Simulation summary

Sc₁₅W₁₆SbN₄₈ (P1, triclinic), treated as non-magnetic by r2SCANh => calculated band gap E_g 1.3 eV
Zn₃In₂Se₆ (R3, rhombohedral) by the study of doping limits (r2SCAN, against HSE06's band edges) => E_CBM − E_pin for n-type doping 0.18 eV, p-type doping limit above the VBM 0.76 eV, lower of the n-type and p-type doping limits 0.18 eV
(114)-oriented LiBa₈Ag₇Te₈F₈ surface (I-4m2, tetragonal) by r2SCAN+rVV10 => specific surface energy 0.6 J/m2
ThRh₃Zn₂ (P-3m1, trigonal) by r²SCAN => G 32 GPa, Young's modulus (Y) 90 GPa
Sr₆Cu₃N₅ (P4₂mc, tetragonal), Be interstitial (Beᵢ) by r²SCAN (remark: with one N atom pushed out of its site) => relaxation volume of one Be interstitial 29.6 Å3
Na₃TlBr₆ (P2₁/c, monoclinic) by r2SCAN+rVV10 => net spin moment 0.0 μB per atom
Ga₇Te₁₀ (R32, rhombohedral) by r2SCAN with spin-orbit coupling => r²SCAN spin-splitting energy ΔE at the CBM 31 meV, linear spin-splitting coefficient at the conduction band minimum (r2SCAN) 0.39 eV Å, r2SCAN Rashba fraction of the CBM spin texture 3 %, single-axis share of the spin texture at the conduction band minimum in r²SCAN 75 %, overall single-axis fraction of the CBM spin texture (r2SCAN) 36 %, valley splitting at the valence band maximum (r2SCAN) 0.000 meV
Y₂Ni₃Rh (R-3m, rhombohedral) by r²SCAN => G 47 GPa, Young's modulus (Y) 125 GPa
(102)-oriented MnPt surface (P4/mmm, tetragonal) by r²SCAN => workfunction 4.1 eV
ScNi12B6 (Cmc21) by GGA-PBEsol => V/N 10 Å³ per atom
(001)-oriented PuSb₃ surface (C2/m, monoclinic) by r²SCAN => workfunction 4.3 eV
Zn₂Ga₂O₅ (P6₃/mmc, hexagonal) by r²SCAN => ΔH_f -1.8 eV/atom
lambda-MnO₂ by r²SCAN => highest magnetic moment on any atom 2.50 μB, saturation magnetization 0.00 T, energy of the lowest non-ferromagnetic order relative to the ferromagnetic state -8 meV per magnetic atom [experimental value: MnO2 (P42/mnm): ordered moment = 2.34 μB (for Mn)]
stannite Cu₂CdGeTe₄ by HSE06 => ΔH_f -0.3 eV/atom
HfTaC2 (I41/amd) by r²SCAN => G 220 GPa, Young's modulus (Y) 528 GPa [experimental value: HfTaC2 (alloy, Fm-3m): Young's modulus = 549 GPa (95.7% dense)]
Ba3Sc2O6 (I4/mmm), (001) surface by band alignment in G0W0 (on r2SCAN's bands) => ionization energy (G0W0) 5.21 eV, G0W0 electron affinity of the most stable surface 1.38 eV
CaTi3O7 (Pnma) by r²SCAN => ΔH_f -3.3 eV/atom
Ca₂ScO₃ (Immm, orthorhombic), N interstitial (Nᵢ) by r²SCAN => relaxation volume of one N interstitial 22.6 Å3, change in total magnetic moment of the cell on adding one N atom 0.00 μB
SrY₂Se₃ (P-3m1, trigonal) by r²SCAN => V/N 26 Å³ per atom
Pr3Th5As8 (R-3m) by r2SCAN+rVV10 => V/N 27 Å³ per atom
MgIn₂SnN₄ (I-42m, tetragonal) by r²SCAN => ΔH_f -0.3 eV/atom
PbMg₈Hg₃Se₁₂ (P1, triclinic) by HSEsol => net spin moment 0.0 μB per atom
antifluorite Mg₂Ge by B3LYP => net spin moment 0.0 μB per atom
Sr₄CaO₅ (R-3m, rhombohedral) by HSE06 => calculated direct gap E_g^dir 4.97 eV